Simulation summary

LiMnO$_{2}$ in Fddd by RPBE => magnetic moment per atom 0.00 μB/atom
N$_{6}$Nb$_{5}$ in P6$_{3}$/mcm, biaxial ε$_{∥}$ = -2.4%, (10$\bar{1}$0) plane by DFT-PBE (remark: doubtful) => strain energy 22.94 meV atom⁻¹
PbSiSn in P3m1, lattice fixed to that of SnGeSi by DFT-r2SCAN => DOS within ~0.4 eV of E$_{F}$ 0.139 states/eV per atom
O$_{6}$Si$_{2}$Ti in C222, biaxial ε$_{∥}$ = -0.75%, (100) plane by optB88-vdW (remark: doubtful) => CBM effective mass 2.78 mₑ
RuPb2TaO6 in Fm-3m by SevenNet-l3i5 (machine-learned potential) => aggregate compressional wave velocity V$_{P}$ 5.216 km/s, aggregate shear-wave velocity V$_{S}$ 2.657 km/s, elastic-constant Debye temperature T$_{D}$ 375.0 K
AlNi in R$\bar{3}$m, +1.6% uniaxial deformation along [1$\bar{1}$00], cell otherwise fixed by MACE-MPA-0 (machine-learned potential) => strain energy 2.068 meV atom⁻¹, stress along the uniaxial loading direction (positive for tension) 3.232 GPa
Ca$_{2}$HgSb in Fm$\bar{3}$m, biaxial ε$_{∥}$ = +3%, (111) plane by DFT (LDA) => cell volume per atom 26.4 Å³/atom
BaO$_{6}$SrTiZr in Pmm2, +4.5% (001) biaxial strain, out-of-plane dimension fixed by DFT-r2SCAN (remark: doubtful) => direction-averaged hole mass m$_{h}$ (harmonic mean) 1.636 mₑ
stannite Cu$_{2}$MnSe$_{4}$Sn in I$\bar{4}$2m by DFT-PBEsol => DOS within ~0.2 eV of E$_{F}$ 0.178 states/eV per atom, spin polarization near E$_{F}$ 8.95 %, maximum atom-resolved spin moment 4.684 Bohr magnetons
O3-CrKS$_{2}$ by TASK => maximum atom-resolved spin moment 3.105 Bohr magnetons [experiment: ordered moment 3.04 μB (powder, for Cr, neutron diffraction)]
Mn$_{3}$O$_{8}$Ru in Pm by DFT-PBE (remark: not the ground state; doubtful) => magnetic moment per atom 0.58 μB/atom
Na8MnO6 in P63cm by PBE+U => maximum atom-resolved spin moment 2.960 Bohr magnetons
AgGaTe$_{2}$ in I$\bar{4}$2d by HSE06@PBE => computed bandgap energy 1.11 eV [experiment: band gap 1.32 eV]
NbO$_{5}$Ta in P2$_{1}$/m, +2.4% uniaxial deformation along [010], cell otherwise fixed by DFT-PBE (remark: doubtful) => CBM effective mass 0.42 mₑ
Cd$_{3}$O$_{10}$S$_{3}$ in P2$_{1}$ by DFT-PBEsol => ΔH$_{f}$ -1.34 eV per atom
Sc3In2N5 in I4/mmm, -0.75% biaxial strain in the (110) plane by DFT-PBEsol (remark: doubtful: the gap is so narrow that the bands may be inverted) => direction-averaged hole mass m$_{h}$ (harmonic mean) 0.477 mₑ
Zn3Sb2 in Pn-3m by PET-OMat-S (machine-learned potential) => cell volume per atom 26.3 Å³/atom
IrO2 in P42/mnm by DFT-r2SCAN (remark: without LO-TO splitting) => highest phonon wavenumber at q = 0 (without LO–TO splitting) 755 cm-1 [experiment: highest zone-centre phonon 752 cm⁻¹ (rutile, A1g, highest of Raman-active modes only, Raman scattering)]
SeTeW, two-dimensional (2D) nanosheet, both in-plane lattice constants changed by +4.5% by DFT-PBEsol (remark: without LO-TO splitting) => highest phonon wavenumber at q = 0 (without LO–TO splitting) 265 cm-1
AgAl$_{2}$Ni in R3m, biaxial ε$_{∥}$ = +1.5%, (0001) plane by DFT-PBEsol => DOS within ~0.2 eV of E$_{F}$ 0.491 states/eV per atom, mean Fermi velocity ⟨v$_{F}$⟩ 5.314 10⁵ m/s, avg. in-plane stress (+ = tension) 2.832 GPa
O$_{6}$Pb$_{2}$TiZr in P4mm by rev-vdW-DF2 (remark: doubtful) => CBM effective mass 0.89 mₑ
chalcopyrite AgAlSe$_{2}$ by MACE-MPA-0 (machine-learned potential) => cell volume per atom 25.4 Å³/atom [experiment: volume 23.83 Å³/atom (diffraction)]
Al2BAs3 in P3m1 by DFT-PBE => computed bandgap energy 0.25 eV
MoTe$_{8}$W$_{3}$ in P$\bar{6}$m2 by DFT-PBE (remark: doubtful) => CBM effective mass 0.50 mₑ
AsBi$_{3}$Nb$_{2}$Ta$_{2}$ in C2 by DFT-r2SCAN => computed bandgap energy 0.00 eV
CuO in P4$_{2}$/mmc, biaxial ε$_{∥}$ = -2.25%, (001) plane by MACE-MPA-0 (machine-learned potential) => strain energy 6.223 meV atom⁻¹, avg. in-plane stress (+ = tension) -4.037 GPa
IrNi$_{2}$RuSi$_{8}$ in P4/mmm by DFT-PBEsol => DOS within ~0.4 eV of E$_{F}$ 0.288 states/eV per atom
4H-SZn in P6$_{3}$mc, initial space group P63mc, form 1 by PET-MAD-S 1.6 (machine-learned potential) => cell volume per atom 19.6 Å³/atom [experiment: volume 19.81 Å³/atom (4-layer polytype, diffraction)]
GeSb2SeTe3 in Imm2 by DFT-PBEsol => lowest optical phonon frequency at Γ (imaginary shown as negative) -80.89 cm-1
C$_{3}$Nb$_{2}$Ta in P$\bar{3}$m1 by DFT-PBEsol => computed bandgap energy 0.00 eV
antifluorite Li$_{2}$S, biaxial ε$_{∥}$ = +1%, (001) plane by AM05 => strain energy 0.879 meV atom⁻¹, avg. in-plane stress (+ = tension) 0.908 GPa
C$_{2}$N$_{3}$Nb$_{4}$V in Cm, biaxial ε$_{∥}$ = -3%, (001) plane by DFT-PBEsol => length of lattice vector a 9.933 Å, cell parameter along the b axis 2.993 Å, unit-cell parameter c 7.660 Å, theoretical density 8.141 g cm⁻³, average nearest-neighbor distance 2.095 Å, minimum distance from V to its nearest neighbors 2.022 Å